Calculated properties

- CF₄ phase II, at 2 GPa: MACE-MPA-0+D3(BJ) (machine-learned potential) cell volume per atom 13.0 Å³/atom [experimental value: CF4 (C2/c) at ambient pressure: volume 13.28 Å³/atom (diffraction)]
- HgSnSe (space group P3m1): OFR2 cell volume per atom 27.1 Å³/atom
- Sb4Se3 (space group R-3m), +3% biaxial strain in the (0001) plane: rev-vdW-DF2 cell volume per atom 28.9 Å³/atom
- La2Au2CuPt3 (space group Cm), -1.2% biaxial strain in the (001) plane: GGA-PBEsol cell volume per atom 19.6 Å³/atom
- MnIr₂Al₄ (space group R3̄m): HSE cell volume per atom 15.0 Å³/atom
- Hg3ZnS2Se2 (space group P3m1): Stillinger-Weber (force field) cell volume per atom 25.1 Å³/atom
- LaLiCdAs₂ (space group P3m1), ε_biax = +1.5% in the (0001) plane: PET-OMAD-S (machine-learned potential) cell volume per atom 23.7 Å³/atom
- SrGa₂O₄ (space group Pnma): GGA-PBEsol cell volume per atom 11.0 Å³/atom [experimental value: SrGa2O4 (P21/c): volume 14.42 Å³/atom (diffraction)]
- In₇PAs₄Sb₂ (space group R3m), ε_biax = +1.5% in the (101̄0) plane: PET-OMat-S (machine-learned potential) cell volume per atom 31.7 Å³/atom
- SrSc₂TiO₆ (space group P4/mmm): r²SCAN cell volume per atom 12.5 Å³/atom
- As4Se2S3 (space group C2/c): r2SCAN+D3(BJ) cell volume per atom 25.6 Å³/atom
- Mg₂LaPt (space group Cmcm): GGA-PBEsol cell volume per atom 22.8 Å³/atom
- Ba2WTiO6 (space group Fm-3m): r2SCAN+rVV10 cell volume per atom 12.9 Å³/atom
- VMn3Pd12 (space group P4/mmm): SevenNet-0 (machine-learned potential) cell volume per atom 15.2 Å³/atom
- Ta₂MnS₂Se₄ (space group P3m1): r2SCAN+rVV10 (remark: doubtful: the cells may be in different spin or electronic states, so their differences needn't come from the stated change) cell volume per atom 21.7 Å³/atom
- Hf₂ZrTaO₈ (space group Pmm2): MACE-MPA-0 (machine-learned potential) cell volume per atom 20.7 Å³/atom
- Ni₂Cu₄Al (space group R3m): PET-OMat-S (machine-learned potential) cell volume per atom 11.9 Å³/atom
- SC16 GaAs, ε_biax = +0.8% in the (001) plane: GGA-PBEsol cell volume per atom 21.0 Å³/atom [experimental value: unstrained GaAs (F-43m): volume 22.59 Å³/atom (diffraction)]
- La₂GaAl₂Sn (space group P6̄m2), P6̄m2 atomic arrangement with 25% mixed pairs: r²SCAN cell volume per atom 25.7 Å³/atom
- Cr2FeN (space group P63/mmc): DFT-LDA cell volume per atom 9.2 Å³/atom
- C₁₂H₁₂S₄ (space group P2₁/c), at 4 GPa: SevenNet-0+D3(BJ) (machine-learned potential) cell volume per atom 8.4 Å³/atom [experimental value: C12H12S4 (P21/c) at ambient pressure: volume 10.66 Å³/atom (296 K, diffraction)]
- Mg2Y3 (space group P4/mmm), at 6 GPa: DFT-LDA cell volume per atom 23.6 Å³/atom
- Sc₇Ni₂Te₂ (space group Imm2), ε_[100] = +1.5%, uniaxial: GGA-PBEsol cell volume per atom 20.9 Å³/atom
- Pu₃Al (space group P4mm), ε_biax = +2.4% in the (001) plane: GGA-PBEsol cell volume per atom 19.6 Å³/atom
- RhSn₂ (space group I4/mcm), ε_biax = +2% in the (110) plane: MACE-MPA-0 (machine-learned potential) cell volume per atom 20.7 Å³/atom [experimental value: unstrained RhSn2 (I4/mcm): volume 19.37 Å³/atom (diffraction)]
- RePd₅ (space group Cmmm), ε_biax = +1.2% in the (001) plane: optPBE-vdW cell volume per atom 15.4 Å³/atom
- TlHgNO₃Cl₂ (space group P6₃/mmc): GGA-PBEsol cell volume per atom 20.0 Å³/atom
- Zn₃S₂Se (space group R3m): r²SCAN cell volume per atom 20.6 Å³/atom
- C₁₄H₁₆N₂O₆ (space group P1̄): SCAN+rVV10 cell volume per atom 8.2 Å³/atom [experimental value: volume 9.51 Å³/atom (298 K, diffraction)]
- B₂Sb₃N₄P (space group I4̄m2): PBEsol+D3(BJ) cell volume per atom 12.9 Å³/atom
- CuSnBiSb (space group Pm): MACE-MPA-0 (machine-learned potential) cell volume per atom 31.7 Å³/atom
- Mo (space group Fm-3m): r2SCAN-L cell volume per atom 16.1 Å³/atom [experimental value: Mo (Im-3m): volume 15.59 Å³/atom (diffraction)]